DFT results

* monoclinic ordered Hg0.6Zn0.2Cd0.2Se0.2Te0.8 (Cm, no. 8), (010) biaxial strain, ε = +0.8%: PET-MAD-S 1.6 (machine-learned potential) volume 33 Å³/atom
* MgCd2ZnS4 (Cm): PBEsol hole mass (harmonic mean over directions) 0.402 m_e
* hexagonal La2O2S: r²SCAN computed smallest direct gap 3.592 eV
* rhombohedral PbLa2TiO6 (R32, no. 155), P = 6 GPa: CHGNet 0.3.0+D3(BJ) (machine-learned potential) volume 16 Å³/atom
* HfZrTiN3 (P-6m2), +1% biaxial strain in the (0001) plane, other dimensions held: PBE density of states within about 0.4 eV of the Fermi level 0.302 states/eV per atom, energy relative to the unstrained cell 4.186 meV/atom, mean in-plane stress, positive in tension 6.157 GPa
* orthorhombic TaNbO5 (Pmc21, no. 26), -3% axial strain in the [100] direction: SevenNet-0 (machine-learned potential) volume 13 Å³/atom
* rhombohedral Ca3WO6 (R-3, no. 148), (0001) biaxial strain, ε = +1%: HSE06@PBE computed smallest direct gap 5.176 eV
* rhombohedral ordered Mg0.2Cd0.2Zn0.6S (R3m, no. 160): r²SCAN hole mass (harmonic mean over directions) 0.598 m_e
* tetragonal Hf2VMoN4 (P4mm, no. 99): PET-OMat-S (machine-learned potential) (remark: not the ground state) lowest optical phonon at the zone centre (negative if imaginary) -107.3 cm⁻¹
* hexagonal TiMoSe4 (P-6m2, no. 187), +1% axial strain in the [0001] direction: LDA (remark: doubtful) density of states within about 0.2 eV of the Fermi level 0.229 states/eV per atom
* TaSbO5 (Pm), +1.6% biaxial strain in the (100) plane: GLLB-SC electron effective mass 0.53 m_e
* trigonal Ga2AlN3 (P3m1, no. 156), +1.2% axial strain in the [11-20] direction: PET-MAD-S 1.6+D3(BJ) (machine-learned potential) volume 11 Å³/atom
* rutile GeO2, +1% axial strain in the [001] direction: PBE (remark: without LO-TO splitting) highest zone-center phonon 782 cm-1 [measured: unstrained GeO2 (rutile, P42/mnm): highest zone-centre phonon 870 cm⁻¹ (single crystal, nonpolarized backscattering Raman)]
* tetragonal SrPbZr2O6 (P4/mmm, no. 123): PBEsol (remark: doubtful) electron effective mass 0.83 m_e
* rock-salt SrS (Fm-3m, no. 225): PBEsol formation energy -2.2 eV/atom [measured: formation enthalpy -452.6 kJ/mol (298 K)]
* Zr6NbN7 (R-3m): BLYP (remark: doubtful: it includes the strain energy of another functional's geometry) formation energy -1.5 eV/atom